formula	symmetry	expt.	functional	calculated band-gap energy [eV]
Li4Co3H12 (lithium cobalt hydride)	Im-3m	-	hybrid DFT (HSE06)	0.00
K2Zn3Te4 (potassium zinc telluride)	P4_2/nnm	-	hybrid DFT (HSE06)	2.19
Al3B2P5O20	C2	-	DD-r²SCANH	11.02
BaSr3NiO5 (barium strontium nickel oxide)	R3m	-	r²SCAN+U	2.99
LiTaN2	R-3m	-	HSEsol	2.10
tricadmium silicate (Cd3SiO5)	P4/nmm	-	hybrid DFT (HSE06)	2.52
lithium nickel oxide (LiNiO2)	I4_1/amd	LiNiO2 (R-3m): band gap 0.4 eV (powder)	r²SCAN+U	0.00
InCs2AsTe	Ima2	-	hybrid DFT (HSE06)	1.94
Hg2CdZnTe4 (mercury cadmium zinc telluride)	I-42m	-	hybrid DFT (HSE06)	0.84
H4S3Br2	C2	-	hybrid DFT (HSE06)	2.98
Ag3I5 (silver iodide)	R-3m	-	r²SCAN+rVV10	0.58
RbFe2F6	Imma	-	r²SCAN+U	0.80
Rb2Se2 (rubidium selenide)	P-62m	-	hybrid DFT (HSE06)	1.87
ScKP2O6	P6_3/mmc	-	DFT (r2SCAN)	4.66
intermetallic Mn3Rh4Bi	I4/mmm	-	r²SCAN+rVV10	0.00
AlCa2SbO6	Fm-3m	-	DFT (PBE)	2.46